Computed values

HSE06 gives tetragonal BeGaAlSe4 [I-4] ((001)-plane biaxial strain: -0.8%) an a of 5.389 Å, a unit cell dimension c of 10.76 Å, a density of 4.483 g/cm3, a mean nearest-neighbor separation of 2.292 Å, a shortest Al–neighbor distance in the first coordination shell of 2.399 Å and a d_max from Al to its first coordination shell of 2.399 Å.
r2SCAN predicts that orthorhombic ordered Ge0.25Si0.75 [Pmmn] ((001)-plane biaxial strain: +1.5%) has an a of 3.942 Å, a lattice parameter b of 7.887 Å, a unit cell dimension c of 5.424 Å, a density of 3.089 g/cm3, a mean nearest-neighbor separation of 2.376 Å and a shortest Ge–neighbor distance in the first coordination shell of 2.409 Å.
HSE06 gives monoclinic Y2O3 (under uniaxial strain of +2.25% in the [100] direction) an a of 14.25 Å, a lattice parameter b of 3.452 Å, a unit cell dimension c of 8.567 Å, a density of 5.433 g/cm3, a mean nearest-neighbor separation of 2.233 Å and a shortest Y–neighbor distance in the first coordination shell of 2.193 Å. In experiments on Y2O3 (C2/m), a = 13.892, b = 3.494, c = 8.614 Å (synchrotron powder XRD, on the paper's own axes). In experiments on unstrained Y2O3 (monoclinic, C2/m), the density is 5.43 g/cm³.
PBEsol predicts that CsHF [C2/m] (-1.5% uniaxial strain along [100]) has an a of 5.747 Å, a lattice parameter b of 5.859 Å, a unit cell dimension c of 8.548 Å, a density of 3.747 g/cm3, a mean nearest-neighbor separation of 1.989 Å and a shortest H–neighbor distance in the first coordination shell of 0.773 Å.
r2SCAN gives Al4N3P [Cm] an a of 12.06 Å, a lattice parameter b of 3.290 Å, a unit cell dimension c of 5.700 Å, a density of 2.990 g/cm3, a mean nearest-neighbor separation of 1.956 Å and a ∠(a, c) of the conventional cell of 117.3 °.
r2SCAN predicts that trigonal Ga6PAs4Sb [P3m1] has an a of 4.023 Å, a unit cell dimension c of 19.95 Å, a density of 5.173 g/cm3 and a mean nearest-neighbor separation of 2.452 Å.
r2SCAN predicts that orthorhombic ScPb2NbO6 [Amm2] has an a of 8.063 Å, a lattice parameter b of 5.840 Å, a unit cell dimension c of 5.946 Å, a density of 7.689 g/cm3 and a mean nearest-neighbor separation of 2.033 Å.
r2SCAN predicts that rhombohedral Sn3Si4C3 [R3m] ((0001)-plane biaxial strain: +2%) has an a of 3.726 Å, a unit cell dimension c of 46.13 Å, a density of 4.530 g/cm3, a mean nearest-neighbor separation of 2.076 Å, a shortest Sn–neighbor distance in the first coordination shell of 2.271 Å and a d_max from Sn to its first coordination shell of 2.816 Å.